DFT results

Crystal; Symmetry; Case; Theory; Calculated energy gap [eV]; experiment
delta′-NbN; P63/mmc; (10-10) surface, 5.1 Å film; r2SCAN+rVV10; 0.00; bulk NbN (phase not stated): band gap 0 eV (a metal, no gap)
rhombohedral Bi2Te3; No. 166; atomically thin sheet, 1 monolayer; DFT (LDA); 0.97; Bi2Te3 (rhombohedral tetradymite, R-3m): band gap 0.14 eV (film, 10 layers, 300 K, ARPES)